Task: estimate the r²SCAN result for the point defect Sr_{K} in Na3K2Br5 (I4/mmm) (1 of 10 replaced).
Answer: lattice parameter a 4.462 Å, cell length c 31.27 Å, average nearest-neighbor distance at the 6-coordinate dopant site 3.039 Å and relative variation of the volume per atom 1.748 %

Q: What does PBEsol give for WHfC (P3m1)?
A: The lattice parameter a is 3.093 Å and the cell length c is 4.988 Å.

Task: estimate the MS2 result for a freestanding sheet of 1T-platinum diselenide (2 ML).
Answer: calculated energy band gap 0.37 eV
In the lab, PtSe2 (layered 1T, P-3m1) shows a band gap of 1.8 eV (monolayer, scanning tunneling spectroscopy).

Task: estimate the PBE result for Zr2HfN2 (P2/m).
Answer: density of electronic states g(E) within roughly 0.4 eV on either side of the Fermi level 0.472 states/eV per atom and formation energy referenced to the R-3m phases of Hf3N2 and Zr3N2 -4.427 meV/atom

Q: What does MS2 give for the point defect Pt_{Pd} in palladium silicide (I4/mmm) (+1.5% (001) epitaxial strain, dopant fraction 1/16)?
A: The density of electronic states g(E) within roughly 0.4 eV on either side of the Fermi level is 0.399 states/eV per atom.

Task: estimate the PBEsol result for iron orthogermanate (Fd-3m).
Answer: cell volume per atom 10.4 Å^3/atom
As measured, it has a volume of 10.63 Å³/atom (diffraction).

Task: estimate the PET-OMat-S (machine-learned potential) result for Al2B2P3N (P3m1).
Answer: K0 122 GPa

Task: estimate the RPBE result for the (110) surface of FeRu (P4/mmm) (5.4 Å film) (remark: doubtful).
Answer: work function 4.70 eV

Task: estimate the PET-MAD-S 1.6 (machine-learned potential) result for SnInCu2Au2 (I4mm).
Answer: K0 96 GPa

Task: estimate the revPBE result for the (001) surface of AlSc2N3 (Immm) (9.2 Å film).
Answer: valence band maximum below the vacuum level 2.78 eV

Task: estimate the PBEsol result for a slab model of the (001) surface of Mo2WSi6 (~10 Å slab cut parallel to the {100} planes of the tetragonal parent structure).
Answer: density of electronic states g(E) within roughly 0.2 eV on either side of the Fermi level 0.493 states/eV per atom

Q: What does PBE+D3(BJ) give for CdLi4P2 (11-20) (R-3m) (film thickness 10.9 Å)?
A: The CBM depth below vacuum is 3.38 eV.

Task: estimate the r²SCAN result for the point defect Sc_{Ti} in TaTiC (Imma) (1 of 8 replaced).
Answer: substitution energy 0.38 eV

Q: What does vdW-DF2 give for V2Zr (I4_1/amd) (-1.2% biaxial strain in the (001) plane)?
A: The density of electronic states g(E) within roughly 0.4 eV on either side of the Fermi level is 1.843 states/eV per atom.

Q: What does r2SCAN+rVV10 give for NbTaAsP (010) (Imm2) (film thickness 6.8 Å) (remark: doubtful: it includes the strain energy of another functional's geometry)?
A: The surface energy γ is 2.81 J/m^2.

Task: estimate the r²SCAN result for the point defect F_{O} (site 2 of 7) in InScSiGeO7 (P1) (1 of 21 replaced) (remark: doubtful: it includes the strain energy of another functional's geometry).
Answer: substitution energy 1.42 eV

Task: estimate the rev-vdW-DF2 result for a freestanding sheet of MoW2S4Se2 (Cm) (1 monolayer).
Answer: E_f -0.79 eV atom⁻¹

Q: What does r²SCAN give for a slab model of the (110) surface of Ni3Pd (~8 Å slab cut parallel to {111} of the cubic parent structure, with Pt occupying the outermost Pd sites)?
A: The magnetic moment is 0.72 μB per atom.

Task: estimate the SevenNet-0+D3(BJ) (machine-learned potential) result for SrCaTi2O6 (Fm-3m).
Answer: E_f -3.24 eV atom⁻¹

Task: estimate the PBE+D3(BJ) result for a neutral Br vacancy in vacancy-ordered double perovskite Rb2TeBr6 (Fm-3m) (36-atom cell).
Answer: net magnetic moment of the simulation cell (spin only) 1 μB and maximum local spin moment 0.520 μB

Q: What does LDA give for gallium(II) sulfide (R3m)?
A: The cell volume per atom is 20.8 Å^3/atom.
As measured, GaS (P63/mmc) has a volume of 21.57 Å³/atom (diffraction).

Q: What does PBE0@PBE give for Au6AsPS6 (R3)?
A: The calculated energy band gap is 2.91 eV.

Q: What does PBEsol give for a slab model of the (001) surface of cobalt (ca. 9 Å thick, outermost cobalt exchanged for copper)?
A: The density of electronic states g(E) within roughly 0.2 eV on either side of the Fermi level is 1.037 states/eV per atom, the degree of spin polarisation around EF is -68.77 % and the maximum local spin moment is 1.582 μB.

Q: What does PBEsol give for K3Cs (P4/mmm)?
A: The density of electronic states g(E) within roughly 0.2 eV on either side of the Fermi level is 0.897 states/eV per atom.

Task: estimate the r2SCAN+D3(BJ) result for HgPbTe2 (R3m).
Answer: electron band mass 0.28 m0

Task: estimate the PBEsol result for the point defect v_{W}^{0} in WNbCsO6 (Imma) (36-atom supercell, referenced to the pure elements).
Answer: E_form 18.95 eV

Q: What does LDA give for a freestanding sheet of Ga2TeS?
A: The CBM depth below vacuum is 4.18 eV.

Q: What does r2SCAN+rVV10 give for a sheet of SnPtS2Se2 (P2/m) (1 layer)?
A: The valence band maximum below the vacuum level is 6.27 eV.

Q: What does LDA give for a freestanding sheet of SnTiS4 (C2/m) (3 ML)?
A: The work function is 6.53 eV.

Q: What does PBE give for Al3CuNiIr (110) (P4mm) (film thickness 6.3 Å)?
A: The surface energy γ is 1.47 J/m^2.

Q: What does PBEsol give for VW2TiO8 (Cm)?
A: The density is 6.856 g/cm3, the average nearest-neighbor distance ⟨dNN⟩ is 1.874 Å, the lattice parameter a is 12.35 Å, the cell length b is 3.859 Å, the cell length c is 6.463 Å and the angle β between the conventional lattice vectors a and c is 110.8 °.

Q: What does r2SCAN+D3(BJ) give for magnesium chloride (Pmma) (remark: doubtful)?
A: The mh* (harmonic average over directions) is 1.340 m0.